Crystal & Symmetry & Case & Method & Remark & Highest Γ-point phonon frequency [cm⁻¹] & expt. \\
\hline
WO3 & P4/nmm & -0.8% biaxial strain in the (001) plane & PET-MAD-S 1.6 (machine-learned potential) & without LO-TO splitting & 1058 & - \\
LaNdO3 & P3m1 & - & SevenNet-0+D3(BJ) (machine-learned potential) & without LO-TO splitting & 427 & - \\
Hf$_{2}$CN & P4/mmm & - & PET-MAD-S 1.6 (machine-learned potential) & without LO-TO splitting & 518 & - \\
BaCaTi2O6 & P4/mmm & +0.5% biaxial strain in the (001) plane & PET-MAD-S 1.6+D3(BJ) (machine-learned potential) & without LO-TO splitting & 784 & - \\
GaAlAs$_{2}$ & P3m1 & - & LDA & without LO-TO splitting & 365 & - \\
SnSi$_{3}$Ge$_{4}$ & Pmm2 & -1% (001) biaxial strain & PET-OMat-S (machine-learned potential) & without LO-TO splitting & 396 & - \\
zinc blende gallium bismuthide & - & - & PBE & without LO-TO splitting & 169 & - \\
Ba$_{2}$SnPbO$_{6}$ & P4/mmm & - & SevenNet-0 (machine-learned potential) & without LO-TO splitting & 640 & - \\
FePtNi$_{2}$ & P4mm & - & MACE-MPA-0 (machine-learned potential) & without LO-TO splitting & 249 & - \\
GaS (gallium(II) sulfide) & - & two-dimensional crystal, in-plane uniaxial ε = -0.5%, ⊥ shortest lattice translation & RPBE & without LO-TO splitting & 347 & - \\
rhombohedral Ba$_{2}$BiTaO$_{6}$ & - & +1.6% (0001) biaxial strain & SevenNet-0+D3(BJ) (machine-learned potential) & without LO-TO splitting & 737 & - \\
GaSb (gallium antimonide) & - & - & PBE & without LO-TO splitting & 209 & highest zone-centre phonon = 226 cm⁻¹ (by Raman scattering, on a bulk sample) \\
Sn$_{2}$GePb & Pm & - & PET-OMat-S (machine-learned potential) & without LO-TO splitting & 197 & - \\
layered LiCoO2 & R-3m & -1.5% biaxial strain in the (11-20) plane & PET-MAD-S 1.6 (machine-learned potential) & without LO-TO splitting & 606 & unstrained LiCoO2 (rhombohedral layered, R-3m): highest zone-centre phonon = 595 cm⁻¹ (Raman spectroscopy) \\
NbSiC$_{2}$ & P$\bar{4}$m2 & - & PBE & without LO-TO splitting & 683 & - \\
CdZnO$_{2}$ & P$\bar{4}$m2 & shear strain of +1.5% between the [110] and [001] directions & LDA & without LO-TO splitting & 518 & - \\
Sc$_{3}$SnGe & Pm$\bar{3}$m & - & PBE & without LO-TO splitting & 377 & - \\
CsCl (cesium chloride) & Pm$\bar{3}$m & -3% (110) biaxial strain & LDA & without LO-TO splitting & 144 & CsCl (Pm-3m): highest zone-centre phonon = 101 cm⁻¹ (film, far-infrared transmission) \\
AuBS$_{2}$ & P3m1 & - & SevenNet-0 (machine-learned potential) & without LO-TO splitting & 680 & - \\
RhCuAl$_{4}$ & P4/mmm & - & PET-OMAD-S (machine-learned potential) & without LO-TO splitting & 385 & - \\
CdHgSeTe & R3m & under an applied pressure of 2 GPa & CHGNet 0.3.0 (machine-learned potential) & doubtful: it relaxed to a cell whose proportions differ from the given one's by over 8%; without LO-TO splitting & 140 & - \\
rock salt indium nitride & - & - & PBE & without LO-TO splitting & 248 & InN (F-43m): highest zone-centre phonon = 457 cm⁻¹ (film, Raman scattering) \\
Hf$_{3}$SnO$_{8}$ & Cmmm & - & PBEsol & without LO-TO splitting & 680 & - \\
VCo2Pb & Fm-3m & - & PET-OMat-S (machine-learned potential) & without LO-TO splitting & 184 & - \\
Na$_{2}$Be$_{2}$O$_{3}$ & P2$_{1}$/c & shear strain of +1.12% between the [001] and [010] directions & r²SCAN & without LO-TO splitting & 841 & - \\
ZnSiN2 & R3m & - & PBE+D2 & without LO-TO splitting & 1002 & - \\
KNbO$_{3}$ (potassium niobate) & P4mm & -2.25% strain along [110], no Poisson relaxation & r2SCAN+D3(BJ)-ATM & without LO-TO splitting & 625 & unstrained KNbO3 (orthorhombic perovskite, Amm2): highest zone-centre phonon = 600 cm⁻¹ (ceramic, 300 K, Raman) \\
alumotantite (aluminum tantalate) & - & +0.8% (010) biaxial strain & MACE-MPA-0 (machine-learned potential) & without LO-TO splitting & 801 & - \\
In$_{2}$Al$_{3}$P$_{2}$As$_{3}$ & R3m & under an applied pressure of 2 GPa & MACE-MPA-0+D3(BJ) (machine-learned potential) & without LO-TO splitting & 432 & - \\
LiAg$_{3}$Cl$_{2}$Br$_{2}$ & P4mm & - & PBE & without LO-TO splitting & 264 & - \\
Sn$_{2}$Si$_{3}$C$_{5}$ & R3m & - & PET-OMAD-S (machine-learned potential) & without LO-TO splitting & 859 & - \\
TiHfO4 & F-43m & on the lattice of GeHfO4 & LDA & without LO-TO splitting & 1101 & - \\